First-principles data

When Fe8AsS7 (No. 99) is calculated with a Pourbaix diagram (r2SCAN, with tabulated energies of ions and oxides), the maximum percentage of non-O, non-H atoms lost to dissolution or gas evolution at pH 0 from −0.2 to 0.2 V is 100 %, the volume of O-bearing solid corrosion products normalised to the parent volume where the parent is least stable in the −0.2 to 0.2 V window at pH 0 is 0.00 and the maximum aqueous decomposition free energy ΔG_pbx between −0.2 and 0.2 V at pH 0 is 0.51 eV atom⁻¹.